Simulation summary

formula	space group	case	theory	remark	result	experimental value
AlGa3PAs3	Pmm2, No. 25	+1.5% uniaxial strain along [100]	PBEsol+D3(BJ)	-	volume 21.9 Å³/atom	-
Cs4Au2PSb	Amm2	-	PBEsol	-	S-wave velocity of the polycrystalline material 0.946 km s⁻¹; elastic Debye temperature θ_D 95.01 K	-
V2MgO2F8	C2/m, No. 12	at 1 GPa	rev-vdW-DF2	-	lattice parameter along the a axis 8.434 angstrom; b 6.427 angstrom; c lattice constant 7.332 angstrom; density 2.897 g/cm³; mean NN distance 1.768 angstrom	-
Al8P5As3	Amm2	-	PBEsol	-	volume 21.3 Å³/atom	-
parawollastonite-type CdSiO3	-	+2% uniaxial strain along [010], other dimensions held	PBEsol+D3	doubtful	hole eff. mass (directional harmonic avg.) 3.032 m₀	-
beta-SnS	Cmcm	+1.6% uniaxial strain along [010], other dimensions held	TASK	-	theoretical energy band gap 0.84 eV	unstrained SnS (Pnma): band gap 1.01 eV (powder, diffuse reflectance spectroscopy)
Al5NiAgBa	C2/m, No. 12	-	optPBE-vdW	-	theoretical energy band gap 0.00 eV	-
FePd2Co2	I4mm, No. 107	-	r²SCAN	doubtful: it relaxed to a cell whose proportions differ from the given one's by over 8%	N(E) within ~0.2 eV of E_F 0.746 states/eV per atom; electron spin polarization in an energy window around E_F -66.31 %; G_Hill 53.01 GPa; Young's modulus E in the Hill approximation 145.2 GPa; elastic modulus C11 257.2 GPa; elastic modulus C12 109.8 GPa	-
PdAu4Ag3	I4/mmm	+2.4% biaxial strain in the (001) plane, other dimensions held	HSE06	-	N(E) within ~0.2 eV of E_F 0.280 states/eV per atom; strain energy per atom 14.29 meV/atom; average in-plane stress (tensile positive) 5.268 GPa	-
AlSrGe	P-6m2, No. 187	-	rev-vdW-DF2	-	lowest ω_opt(Γ) (< 0 if imaginary) 18.92 cm^-1	-
Zn2Cd3Se3Te2	R3m, No. 160	at 4 GPa	SOGGA	-	N(E) within ~0.2 eV of E_F 0.267 states/eV per atom	-
AlYSc2O6	R-3, No. 148	-	LDA	-	theoretical minimum direct energy gap 4.417 eV	-